Simulation summary

| Compound | Space group | System | Functional | Result | measured |
|---|---|---|---|---|---|
| half-Heusler TiNiPb | - | temperature: 300 | DFT (r2SCAN) | phonon thermal conductivity along the c axis at 300 K from r2SCAN Boltzmann transport calculations 18.76 W/mK | - |
| Ti5Ni4CuGaGe4 | R3m | temperature: 300 | DFT (r2SCAN) | phonon thermal conductivity along the c axis at 300 K from r2SCAN Boltzmann transport calculations 16.73 W/mK; relative increase in r²SCAN κ_lat at T = 300 K on removing phonon-isotope scattering 8.0 % | - |
| Ag3TaSe4 | #215 | temperature: 300 | r2SCAN+rVV10 | phonon thermal conductivity along the c axis at 300 K from r2SCAN Boltzmann transport calculations 1.50 W/mK | - |
| FeGa2Al | P-421m | temperature: 300 | DFT (r2SCAN) | phonon thermal conductivity along the c axis at 300 K from r2SCAN Boltzmann transport calculations 5.27 W/mK | - |
| calcite-type ScBO3 | - | temperature: 300 | DFT (r2SCAN) | phonon thermal conductivity along the c axis at 300 K from r2SCAN Boltzmann transport calculations 17.17 W/mK; phonon thermal conductivity divided by linear expansion coefficient at 300 K from r2SCAN 3.62 MW/m | thermal conductivity 23 W/(m K) (along c, 300 K, absolute steady-state longitudinal heat flow) |
| KNbO2 | P63/mmc | temperature: 300 | DFT (r2SCAN) | phonon thermal conductivity along the c axis at 300 K from r2SCAN Boltzmann transport calculations 9.93 W/mK | - |
| La2BeO4 | P21/c | temperature: 300 | DFT (r2SCAN) | phonon thermal conductivity along the c axis at 300 K from r2SCAN Boltzmann transport calculations 1.91 W/mK | - |
| GaGe2As | R3m | temperature: 300 | r2SCAN+rVV10 | phonon thermal conductivity along the c axis at 300 K from r2SCAN Boltzmann transport calculations 36.43 W/mK | - |
| MgBe2O3 | #36 | temperature: 300 | DFT (r2SCAN) | phonon thermal conductivity along the c axis at 300 K from r2SCAN Boltzmann transport calculations 39.46 W/mK | - |
| BeGa2O4 | #148 | temperature: 300 | DFT (r2SCAN) | phonon thermal conductivity along the c axis at 300 K from r2SCAN Boltzmann transport calculations 19.47 W/mK; phonon thermal conductivity divided by linear expansion coefficient at 300 K from r2SCAN 9.69 MW/m | - |
| ordered Hg0.5Zn0.5Te | #122 | temperature: 300 | r2SCAN+rVV10 | phonon thermal conductivity along the c axis at 300 K from r2SCAN Boltzmann transport calculations 1.12 W/mK | - |
| BeAl2GeN4 | #31 | temperature: 300, grain: 20 | DFT (r2SCAN) | phonon thermal conductivity along the c axis at 300 K from r2SCAN Boltzmann transport calculations 78.46 W/mK | - |
| ZnSi2S | #160 | temperature: 300, grain: 20 | DFT (r2SCAN) | phonon thermal conductivity along the c axis at 300 K from r2SCAN Boltzmann transport calculations 17.28 W/mK | - |
| ZnAu2O4 | #12 | temperature: 300 | DFT (r2SCAN) | phonon thermal conductivity along the c axis at 300 K from r2SCAN Boltzmann transport calculations 11.26 W/mK | - |
| CaTa2O4 | #57 | temperature: 300 | DFT (r2SCAN) | phonon thermal conductivity along the c axis at 300 K from r2SCAN Boltzmann transport calculations 47.07 W/mK | - |
| Al2O3 | #148 | temperature: 300 | DFT (r2SCAN) | phonon thermal conductivity along the c axis at 300 K from r2SCAN Boltzmann transport calculations 11.55 W/mK | Al2O3 (sapphire, R-3c): thermal conductivity 0.4 W/(cm K), or 40 W/(m K) (single crystal, along c, 300 K) |